DFT results

Calculations on a 2D sheet of InGa5Te6 (-1.2% equibiaxial in-plane strain) with DFT-r2SCAN yield a mean electron mass of 0.39 m_e.
With DFT-PBE, we obtain for RhGe (P63mc, #186) an energy of formation of 0.0 eV/atom. As measured, RhGe (Pnma) has a formation enthalpy of -110 kJ/mol (by direct synthesis calorimetry).
Calculations on ordered SnS0.5Se1.5 (P-3m1, #164) ((0001) biaxial strain, ε = +1%) with r2SCAN+D3(BJ) yield a lattice constant a of 3.823 Å, a lattice constant c of 24.38 Å, a density of 5.450 g/cm³, a mean distance to the nearest neighbour of 2.680 Å, a shortest distance from S to its first shell of neighbours of 2.620 Å and a longest distance from S to its first shell of neighbours of 2.620 Å.
Calculations on GeTiO4 (P21, #4) with DFT (LDA) yield a mean distance to the nearest neighbour of 1.763 Å, a β of the conventional cell of 90.38 ° and a mean distance from the Ti site to its 4 nearest neighbours of 1.796 Å.
With LDA (VWN), we obtain for PbZn5S6 (P3m1, #156) a computed band gap of 0.6 eV.
Calculations on AuC6 (P6/mmm, #191) with GFN1-xTB (tight binding) (remark: doubtful: it relaxed to a cell whose proportions differ from the given one's by over 8%) yield a density of states within about 0.2 eV of the Fermi level of 0.271 states/eV per atom.
With r2SCAN+rVV10, we obtain for Zr2TaNb2N5 (R3m, #160) a density of states within about 0.2 eV of the Fermi level of 0.401 states/eV per atom.
Calculations on PtSi (P63mc, #186) with DFT-r2SCAN yield an energy of formation of -0.4 eV/atom. In the lab, PtSi (Pnma) shows a formation enthalpy of -120 kJ/mol (298.15 K).
With DFT-r2SCAN, we obtain for Mg5S4Se (Cm) a density of 2.348 g/cm³, a mean distance to the nearest neighbour of 2.459 Å, a lattice constant a of 13.39 Å, a lattice constant b of 4.038 Å, a lattice constant c of 9.890 Å and a β of the conventional cell of 119.6 °.
With PET-OMat-S (machine-learned potential), we obtain for NiTi2 (Fm-3m, #225) a shear modulus (Hill average) of 10.49 GPa, a Young's modulus (Hill average) of 30.56 GPa, an elastic constant C11 of 153.2 GPa, an elastic constant C12 of 96.86 GPa, an elastic constant C44 of 4.62 GPa and a Poisson's ratio (Hill average) of 0.456.
Calculations on Eu2Ni2In (P4/mbm, #127) with PBE+U yield a volume of 23 Å³/atom.
With LAK, we obtain for InGa2BP4 (P3m1) a computed band gap of 0.3 eV.
With DFT-PBE, we obtain for In2GaAlO6 (R3, #146) (uniaxial strain ∥ [1-100]: +1.2%) a volume of 11 Å³/atom.
With optB88-vdW, we obtain for Nb2CN (P4/mmm, #123) (applied [001]–[110] shear of +1.5%) a mean Fermi velocity of 7.457 10⁵ m/s, an energy relative to the unstrained cell of 1.000 meV/atom and a shear stress of 1.950 GPa.
Calculations on ScInO3 (R3c) (at 3 GPa) with AM05 yield a computed band gap of 2.9 eV.
Calculations on Ga2PSb (F-43m) with DFT-PBEsol yield an energy of formation of -0.2 eV/atom.
Calculations on YLuCl6 (C2, #5) (+1% [100] uniaxial strain, lateral dimensions fixed) with PBE+D3(BJ) yield an energy relative to the unstrained cell of 0.267 meV/atom and a uniaxial stress, positive in tension of 0.289 GPa.
With DFT-PBE, we obtain for Co3Ni3Cd2N2 (Pmmm, #47) (uniaxial strain ∥ [100]: +4.5%) a net moment of 0.4 μB/atom.
Calculations on Sn2GeSi (Pmm2) (+2% biaxial strain in the (001) plane) with GFN1-xTB (tight binding) yield a volume of 28 Å³/atom.
With PBE+D3(BJ), we obtain for Mo3ReS8 (P-6m2) (at 1.5 GPa) a volume of 17 Å³/atom.
Calculations on ordered CdTe0.75Se0.25 (P-43m, #215) with Stillinger-Weber (force field) yield a lowest optical phonon at the zone centre (negative if imaginary) of 76.59 cm⁻¹.
Calculations on wurtzite SiGe (P63mc) (at 2 GPa) with DFT-r2SCAN yield a lattice constant a of 3.874 Å, a lattice constant c of 6.405 Å, a density of 4.019 g/cm³, a mean distance to the nearest neighbour of 2.378 Å and a shortest distance from Si to another atom of 2.378 Å.
Calculations on ScInGaN3 (Cm, #8) with DFT-PBE (remark: doubtful: it includes the strain energy of another functional's geometry) yield an energy of formation of -0.6 eV/atom.
With PW91, we obtain for α-quartz SiO2 ((0001) biaxial strain, ε = +1.2%) a volume of 13 Å³/atom. Experimentally, unstrained SiO2 (P3221) has a volume of 12.57 Å³/atom (diffraction).